Computed values

DFT (PBEsol) predicts that cuprite cuprous oxide has a conduction-band effective mass of 0.94 mₑ. When it is measured, the electron mass is 0.985 m_e (cuprite, time-resolved cyclotron resonance). DFT (PBEsol) predicts that monoclinic Na2 Nb1 O6 Ta1 (C2) (remark: doubtful) has a conduction-band effective mass of 2.15 mₑ. DFT (PBEsol) gives orthorhombic Bi1 Cu1 O2 (Immm) a conduction-band effective mass of 0.36 mₑ. GFN1-xTB (tight binding) predicts that ZrSi6C7 (R3m) has a conduction-band effective mass of 4.23 mₑ. DFT (PBE) predicts that rhombohedral Al1 Ga5 P6 (R3) has a conduction-band effective mass of 0.17 mₑ. DFT (PBE) gives orthorhombic K1 O6 Sc1 Ti2 (Amm2) a conduction-band effective mass of 4.35 mₑ. rev-vdW-DF2 gives rhombohedral Ge1 S1 Sn1 Te1 (R3m) (applied [1-100]–[0001] shear of +3.38%) (remark: doubtful: the gap is so narrow that the bands may be inverted) a conduction-band effective mass of 0.15 mₑ. r2SCAN meta-GGA predicts that monoclinic Ge4 S1 Se2 Te1 (Pm) (+1% (001) biaxial strain) has a conduction-band effective mass of 0.24 mₑ. mBJ predicts that 6H-silicon carbide has a conduction-band effective mass of 0.54 mₑ. In experiments on SiC (P63mc), the electron mass is 0.61 m_e (6H). DFT (PBEsol) predicts that trigonal Al1 In1 Sb2 (P3m1) (-1% (0001) biaxial strain) has a conduction-band effective mass of 0.04 mₑ. DFT (PBE) predicts that beta-silicon nitride (+1.5% (0001) biaxial strain) has a conduction-band effective mass of 0.74 mₑ. In experiments on Si3N4 (amorphous), the electron mass is 0.5 m_e (film, approximate value). DFT (PBE) gives zinc-blende cadmium telluride (F-43m) (-1.2% [110] uniaxial strain) a conduction-band effective mass of 0.06 mₑ. When unstrained CdTe (F-43m) is measured, the electron mass is 0.1 m_e (298 K). r²SCAN+rVV10 predicts that hexagonal B1 In1 N2 (P-62m) has a conduction-band effective mass of 0.28 mₑ. r2SCAN meta-GGA gives rhombohedral C5 Si4 Ti1 (R3m) (6 GPa) a conduction-band effective mass of 1.02 mₑ. DFT (PBE) gives monoclinic Al1 Ga1 In2 O6 (Cm) (+1% (100) biaxial strain) a conduction-band effective mass of 0.22 mₑ. r²SCAN+D3(BJ) predicts that monoclinic Mo3 S6 Se2 W1 (Pm) (+0.5% [010] uniaxial strain) (remark: doubtful) has a conduction-band effective mass of 0.65 mₑ. DFT (PBEsol) predicts that wurtzite aluminum phosphide (P63mc) (in the unit cell of GaP) has a conduction-band effective mass of 0.32 mₑ. PBEsol+SOC gives hexagonal Mo1 S4 W1 (P-6m2) (-1.2% (0001) biaxial strain) a conduction-band effective mass of 0.49 mₑ. optB88-vdW gives tetragonal Cu2 S4 Ti1 Zn1 (I-42m) a conduction-band effective mass of 1.11 mₑ. DFT-LDA gives orthorhombic HZO (HfZrO4) (Pmmn) a conduction-band effective mass of 0.84 mₑ. DFT (PBEsol) predicts that Si5GeN8 (Pm) has a conduction-band effective mass of 0.47 mₑ. LAK predicts that monoclinic F6 La1 Lu1 (P2/m) has a conduction-band effective mass of 0.59 mₑ. DFT (PBEsol) gives Mg6Zn2Te7Se (Imm2) (-2.25% biaxial strain in the (001) plane) a conduction-band effective mass of 0.36 mₑ. DFT (PBE) gives trigonal Cu2 K1 Li1 Te2 (P-3m1) a conduction-band effective mass of 0.16 mₑ.